Within PET-OMat-S+D3(BJ) (machine-learned potential), Cd<sub>5</sub>S<sub>4</sub>Te in I-4, No. 82 is found to have a minimum optical phonon frequency ω<sub>min</sub> at the Γ point (imaginary modes negative) of 45.01 cm-1, a lattice thermal conductivity at 300 K, averaged over x, y and z of 4.466 W/mK, a lattice thermal conductivity perpendicular to the c axis at 300 K of 4.617 W/mK, a lattice thermal conductivity κ<sub>L</sub> along c at 300 K of 4.163 W/mK and an average lattice thermal conductivity of the isotopically pure crystal at 300 K of 4.540 W/mK.
Within PBEsol on HSE06 bands + spin-orbit coupling, half-Heusler lithium zinc phosphide is found to have a directionally averaged electron mobility at 300 K of 241.0 cm2/V·s and a one-third of the trace of the hole mobility tensor at 300 K of 138.1 cm2/V·s. As measured, LiZnP (F-43m) has an electron mobility of 5.7 cm²/(V s) and a hole mobility of 25 cm²/(V s) (295 K, Hall mobility, van der Pauw Hall effect).
GaBP<sub>2</sub> in R3m, No. 160 (+1% biaxial strain parallel to (10-10)) was studied in PBEsol on HSE06 bands + spin-orbit coupling (remark: doubtful), where its hole mobility perpendicular to the strained plane at 300 K equals 1183 cm2/V·s.
zinc-blende beryllium selenide was studied in AM05, where its computed band gap equals 2.58 eV. Experimentally, it has a band gap of 4.3 eV (adamantine, 300 K).
TiSi2-type titanium digermanide (+0.5% biaxial strain parallel to (001)) was studied in MS-PBEl, where its V/N equals 15.9 Å3/atom. In the lab, unstrained TiGe2 (Fddd) shows a volume of 15.97 Å³/atom (diffraction).
ScAuGe in F-43m was studied in r²SCAN, where its lattice thermal conductivity at 300 K, averaged over x, y and z equals 13.86 W/mK and its average lattice thermal conductivity of the isotopically pure crystal at 300 K equals 13.96 W/mK.
Within r²SCAN+D4, Rb2Ca2SbBi in P4mm (-1.5% uniaxial strain along [100]) (remark: without LO-TO splitting) is found to have a top zone-centre optical mode of 200 cm-1.
SrNiRuGe<sub>2</sub> in I-4m2, No. 119 (+1.5% biaxial strain parallel to (001)) was studied in rMS-RPBEl, where its V/N equals 18.9 Å3/atom.
Within SOGGA, PbNb2O6 in C2/m is found to have an effective mass of electrons of 0.92 m₀.
HRhTe<sub>2</sub> in Pmn2<sub>1</sub>, No. 31 was studied in GGA-PBEsol, where its density of states within about 0.2 eV of the Fermi energy equals 0.307 states/eV per atom.
MgIn<sub>2</sub>SnAs<sub>4</sub> in I-42m, No. 121 was studied in CHGNet 0.3.0 (machine-learned potential), where its minimum optical phonon frequency ω<sub>min</sub> at the Γ point (imaginary modes negative) equals 26.07 cm-1.
Within B3PW91, α-SnS in Pnma (-0.75% uniaxial strain along [010]) is found to have a computed band gap of 1.88 eV. Experimentally, unstrained SnS (alpha-SnS, orthorhombic Pnma) has a band gap of 1.05 eV.
Ga<sub>2</sub>AlB<sub>2</sub>N<sub>5</sub> in R3m, No. 160 was studied in GGA-PBEsol, where its formation enthalpy equals -0.70 eV/atom.
Within GGA-PBEsol, VMo in P4/nmm (2 + 2 superlattice) is found to have a K<sub>0</sub> of 239 GPa.
BeZn5S6 in P3m1 was studied in GGA-PBEsol (remark: doubtful), where its lattice thermal conductivity at 300 K, averaged over x, y and z equals 22.48 W/mK, its lattice thermal conductivity perpendicular to the c axis at 300 K equals 24.45 W/mK and its average lattice thermal conductivity of the isotopically pure crystal at 300 K equals 24.40 W/mK.
Within RPA@r²SCAN, TiFe2Si in Fm-3m is found to have a formation enthalpy of -0.59 eV/atom.
Within GGA-PBEsol, Ti<sub>6</sub>BAs<sub>2</sub> in P-62m, No. 189 is found to have a minimum optical phonon frequency ω<sub>min</sub> at the Γ point (imaginary modes negative) of 162.5 cm-1.
sinoite (disilicon dinitride oxide) was studied in GGA-PBEsol, where its computed band gap equals 4.94 eV.
Within RPA@r²SCAN, Zn<sub>2</sub>HfO<sub>4</sub> in C2/m, No. 12 is found to have a formation enthalpy of -2.55 eV/atom.
Within SCAN, HfTiAl<sub>4</sub> in F-43m, No. 216 is found to have a density of states within about 0.2 eV of the Fermi energy of 0.343 states/eV per atom.
Within PET-OMat-S (machine-learned potential), WC-type molybdenum phosphide is found to have a V/N of 14.5 Å3/atom. Experimentally, it has a volume of 14.35 Å³/atom (diffraction).
IrRuO<sub>4</sub> in P-42<sub>1</sub>m, No. 113 (m/n superlattice, m = 2, n = 2) was studied in r²SCAN, where its phonon contribution to the basal-plane electrical resistivity at 300 K equals 12.21 μΩ cm, its c-axis resistivity due to electron-phonon scattering at 300 K equals 25.52 μΩ cm, its EPC constant λ equals 0.220 and its electron MFP at 300 K equals 11.13 nm.
Y<sub>2</sub>W<sub>2</sub>Se<sub>9</sub> in P-1, No. 2 was studied in TASK, where its computed E<sub>g</sub> (direct) equals 0.651 eV.
Within r²SCAN, LiHgBiF<sub>6</sub> in P3, No. 143 (+0.5% strain applied along the [0001] axis) is found to have a V/N of 12.2 Å3/atom.
TaWNb<sub>8</sub> in P-1, No. 2 was studied in GGA-PBEsol, where its average distance d<sub>avg</sub> from Ta to the 8 nearest atoms equals 2.842 Å.
Within WC, Cs<sub>2</sub>SrF<sub>4</sub> in I4/mmm, No. 139 (+1% biaxial strain parallel to (001)) is found to have a computed band gap of 5.75 eV.
Within r²SCAN, nickel monoboride in Cmcm, No. 63 (-4.5% strain applied along the [010] axis) is found to have a longest B–neighbour distance in the first coordination sphere of 1.767 Å and an average strain perpendicular to the loading direction of 1.557 %.
Within r²SCAN, BeZn3Se4 in Pm (+1.6% biaxial strain in the (010) plane) is found to have a minimum optical phonon frequency ω<sub>min</sub> at the Γ point (imaginary modes negative) of 59.36 cm-1, an average ε<sub>∞</sub> of 6.127 and a directionally averaged long-wavelength refractive index of 2.475.
Mg<sub>3</sub>Hf<sub>2</sub>ZrNi<sub>6</sub> in Immm, No. 71 was studied in r²SCAN, where its V/N equals 14.7 Å3/atom.
Within LDA, ZrHfRu in I4mm (remark: doubtful: it includes the strain energy of another functional's geometry) is found to have a formation enthalpy of -0.44 eV/atom.
RaSrSe<sub>2</sub> in R-3m, No. 166 was studied in GGA-PBEsol, where its effective mass of electrons equals 0.40 m₀.
Within HSE, Mg<sub>3</sub>Cu<sub>6</sub>AlGa<sub>2</sub> in C2/m, No. 12 is found to have a V/N of 14.3 Å3/atom.